RhCu$_{7}$ in P-6m2, pressure: 2.5 GPa by r2SCAN meta-GGA → lattice constant a 4.045 Å, lattice parameter c 7.242 Å, ρ$_{calc}$ 8.863 g/cm^3, average nearest-neighbour interatomic distance 2.349 Å, shortest Cu–neighbor distance in the first coordination shell 2.335 Å, longest Cu bond length in the first coordination shell 2.642 Å
CO2 in Pnma, at 2 GPa by HSE06+D3 → computed electronic band gap 8.54 eV
ordered Sr$_{0.5}$Ca$_{0.5}$Se$_{2}$ in P4/mmm by HSE06 hybrid DFT (remark: doubtful: it includes the strain energy of another functional's geometry) → energy relative to the C2/m ordering 5.843 meV/atom
BaRu$_{2}$SbP in I4mm by r²SCAN-L → D(E) averaged from about 0.2 eV below to about 0.2 eV above E$_{F}$ 0.430 states/eV per atom
Ir$_{3}$RuO$_{8}$ in R-3 by DFT-LDA (remark: doubtful: it includes the strain energy of another functional's geometry) → ΔH$_{f}$ -1.29 eV/atom
Sb$_{2}$Se$_{2}$Te in R3m by r²SCAN+D3(BJ) → computed electronic band gap 0.53 eV
FeNiAl$_{2}$ in P4/mmm by GGA-PBEsol → volume per atom 11.5 Å3/atom
Zn$_{2}$Ge$_{3}$O$_{8}$ in C2/m by GGA-PBEsol → ΔH$_{f}$ -1.69 eV/atom
BaIrPb in P4/nmm by DFT-LDA → volume per atom 27.5 Å3/atom
Ca3Cu3As2Sb in P-62m by MACE-MPA-0 (machine-learned potential) (remark: without LO-TO splitting) → maximum zone-center phonon frequency (no LO-TO splitting) 258 cm⁻¹
Y2Pt4ZnPb3 in P-4m2, on the lattice of Y2Pt4ZnGa3 by r2SCAN meta-GGA → average nearest-neighbour interatomic distance 2.608 Å, average distance from the Pb site to its first coordination shell 2.615 Å
YGa$_{3}$ in Pm-3m, biaxially strained by -3% in the (001) plane, cell otherwise fixed by r2SCAN meta-GGA (remark: without LO-TO splitting) → maximum zone-center phonon frequency (no LO-TO splitting) 237 cm⁻¹
Nb$_{5}$Sb in Cmmm by PET-OMat-S (machine-learned potential) → B$_{0}$ 163 GPa
LiCaH$_{3}$ in Pm-3m by PET-OMat-S+D3(BJ) (machine-learned potential) → volume per atom 8.9 Å3/atom
MgHg$_{6}$Te$_{7}$ in R3m by SOGGA11-X → computed E$_{g}$ (direct) 1.485 eV
ordered CaSn$_{2}$Se$_{1.5}$S$_{1.5}$ in P2/m by SevenNet-l3i5 (machine-learned potential) → B$_{0}$ 49 GPa
Zr$_{8}$Ru$_{3}$Zn in P4/mmm by r2SCAN meta-GGA → B$_{0}$ 132 GPa
BaCu$_{2}$As$_{2}$ in P4/nmm by r²SCAN-L (remark: doubtful) → D(E) averaged from about 0.2 eV below to about 0.2 eV above E$_{F}$ 0.409 states/eV per atom
Li2HgGeS2Se2 in Fmm2, +1% biaxial strain in the (001) plane by r2SCAN meta-GGA → volume per atom 23.1 Å3/atom
SnSi8C in R3m by PET-OMat-S (machine-learned potential) → ΔH$_{f}$ 0.28 eV/atom
C$_{4}$H$_{4}$N$_{8}$O$_{2}$ in P2$_{1}$/c, uniaxial strain ∥ [001]: -1.2% by r2SCAN meta-GGA → computed E$_{g}$ (direct) 2.597 eV
Ca$_{2}$RuAuO$_{6}$ in R3 by r2SCAN meta-GGA (remark: doubtful: it includes the strain energy of another functional's geometry) → ΔH$_{f}$ -1.72 eV/atom
HfSnPtSe$_{6}$ in R3 by PET-OMat-S+D3(BJ) (machine-learned potential) (remark: doubtful: it relaxed to a cell whose proportions differ from the given one's by over 8%) → lowest q = 0 optical phonon frequency ν$_{opt}$ (minus sign if imaginary) 33.53 cm⁻¹
Ni$_{3}$Au$_{4}$ in I4/mmm, +2.4% [100] uniaxial strain, lateral dimensions fixed by r2SCAN meta-GGA → D(E) averaged from about 0.2 eV below to about 0.2 eV above E$_{F}$ 0.786 states/eV per atom, spin polarisation in the vicinity of the Fermi level -53.46 %, largest atomic spin magnetic moment 0.675 μB
Cu$_{2}$MgSnSTe$_{3}$ in Cm by MACE-MPA-0 (machine-learned potential) → B$_{0}$ 44 GPa
Sc2Hf2O7 in Fd-3m by mBJ → computed electronic band gap 3.97 eV
Zr$_{3}$HfCN$_{3}$ in P4/mmm by r2SCAN meta-GGA → D(E) averaged from about 0.2 eV below to about 0.2 eV above E$_{F}$ 0.278 states/eV per atom
KBaSb in P-62m by MS2 → electron band mass 0.25 mₑ
ordered Ti$_{3}$Sc$_{0.5}$In$_{0.5}$N in P4/mmm by GGA-PBEsol (remark: doubtful: two programs disagree under PBEsol) → imaginary refractive index (589 nm) 2.659
Lu$_{2}$Mo$_{2}$C$_{3}$ in C2/m by SevenNet-l3i5 (machine-learned potential) → ΔH$_{f}$ -0.44 eV/atom
IrAuS$_{4}$ in P2/m, +0.75% (001) biaxial strain by HSE06 hybrid DFT → computed electronic band gap 1.19 eV
BaGe5 in P6/mmm by r2SCAN meta-GGA → volume per atom 22.9 Å3/atom; vs measured: BaGe5 (Imma): volume = 23.24 Å³/atom (293 K, diffraction)